La4Ni3O10 (I4/mmm): calculated and measured properties

### Lattice constant a
| source | value | notes |
|---|---|---|
| experiment | 3.843 Å | single crystal, 301.15 K, single-crystal X-ray diffraction |
| PBEsol | 3.794 Å | calculated |
| PBE+U | 3.876 Å | calculated |

### Lattice constant c
| source | value | notes |
|---|---|---|
| experiment | 27.942 Å | single crystal, 301.15 K, single-crystal X-ray diffraction |
| PBEsol | 27.44 Å | calculated |
| PBE+U | 28 Å | calculated |